First-principles data

CuGaCl₄ (space group No. 10) by PBE+D3(BJ) (remark: without LO-TO splitting) => highest optical phonon frequency at Γ 285 1/cm
GaP (space group No. 194) by rVV10 (remark: without LO-TO splitting) => highest optical phonon frequency at Γ 430 1/cm [measured: GaP (zinc blende, F-43m): highest zone-centre phonon 367.3 cm⁻¹ (300 K, Raman scattering)]
cubic CsPbF₃ (space group No. 221), +0.75% biaxial strain in the (001) plane by DFT (PBE) (remark: doubtful; without LO-TO splitting) => highest optical phonon frequency at Γ 156 1/cm
InGaNAs (space group No. 156) by DFT (PBE) (remark: without LO-TO splitting) => highest optical phonon frequency at Γ 514 1/cm
L10 FeNi, -2% uniaxial strain along [110] by PET-OMat-S (machine-learned potential) (remark: without LO-TO splitting) => highest optical phonon frequency at Γ 286 1/cm
alpha-cristobalite GeO2 (space group P41212) by DFT (PBEsol) (remark: without LO-TO splitting) => highest optical phonon frequency at Γ 908 1/cm [measured: GeO2 (rutile-type, P42/mnm): highest zone-centre phonon 873 cm⁻¹ (300 K, micro-Raman spectroscopy)]
SnPbS₂ (space group No. 129) by PET-OMAD-S (machine-learned potential) (remark: without LO-TO splitting) => highest optical phonon frequency at Γ 202 1/cm
BaSe3 (space group P-421m) by PET-OMAD-S (machine-learned potential) (remark: without LO-TO splitting) => highest optical phonon frequency at Γ 245 1/cm
CaF2-type CoSi₂, -1.5% biaxial strain in the (111) plane, other dimensions held by DFT-LDA (remark: without LO-TO splitting) => highest optical phonon frequency at Γ 376 1/cm
rocksalt CoH by r2SCAN meta-GGA (remark: without LO-TO splitting) => highest optical phonon frequency at Γ 677 1/cm
rocksalt LaP, -2.4% biaxial strain in the (001) plane by DFT (PBE) (remark: without LO-TO splitting) => highest optical phonon frequency at Γ 199 1/cm
CdZnTe2 (space group P3m1) by DFT (PBE) (remark: without LO-TO splitting) => highest optical phonon frequency at Γ 164 1/cm
TiNb₄Ru₅ (space group No. 123) by PET-OMat-S (machine-learned potential) (remark: without LO-TO splitting) => highest optical phonon frequency at Γ 275 1/cm
w-BN (space group No. 186), +0.8% biaxial strain in the (10-10) plane by r²SCAN+D3(BJ)-ATM (remark: without LO-TO splitting) => highest optical phonon frequency at Γ 1138 1/cm [measured: unstrained BN (hexagonal, P63/mmc): highest zone-centre phonon 1370 cm⁻¹ (Lorentz oscillator parameters from literature infrared data)]
NaCl-type LaAs, -1.2% biaxial strain in the (001) plane by PBE+D3(BJ) (remark: without LO-TO splitting) => highest optical phonon frequency at Γ 151 1/cm
rutile SnO2 (space group P42/mnm), at 8 GPa by rigid-ion Morse (force field) (remark: without LO-TO splitting) => highest optical phonon frequency at Γ 904 1/cm [measured: SnO2 (rutile, P42/mnm) at ambient pressure: highest zone-centre phonon 776 cm⁻¹ (single crystal, B2g, Raman)]
HfSiCSn (space group No. 156) by PET-OMat-S (machine-learned potential) (remark: without LO-TO splitting) => highest optical phonon frequency at Γ 837 1/cm
HfTaC₂ (space group No. 123) by DFT (PBEsol) (remark: without LO-TO splitting) => highest optical phonon frequency at Γ 639 1/cm
thiospinel ZnCr₂S₄, -1% uniaxial strain along [001] by DFT (PBE) (remark: without LO-TO splitting) => highest optical phonon frequency at Γ 368 1/cm
Hf₂ZrS₆ (space group No. 148) by PBE+D3(BJ) (remark: without LO-TO splitting) => highest optical phonon frequency at Γ 330 1/cm
BiFeAl2O6 (space group R3) by PET-OMat-S (machine-learned potential) (remark: not the ground state; without LO-TO splitting) => highest optical phonon frequency at Γ 691 1/cm
HgO (space group No. 216) by WC (remark: without LO-TO splitting) => highest optical phonon frequency at Γ 176 1/cm
AuBiAsBr (space group No. 160) by SevenNet-0+D3(BJ) (machine-learned potential) (remark: without LO-TO splitting) => highest optical phonon frequency at Γ 262 1/cm
WSO₆ (space group No. 123) by MACE-MPA-0 (machine-learned potential) (remark: without LO-TO splitting) => highest optical phonon frequency at Γ 869 1/cm